{"compound": "alpha-Sn", "space_group": "Fd-3m", "method": "PBE", "average volume per atom [Å^3/atom]": 36.5, "measured": "volume 34.19 Å³/atom (diffraction)"}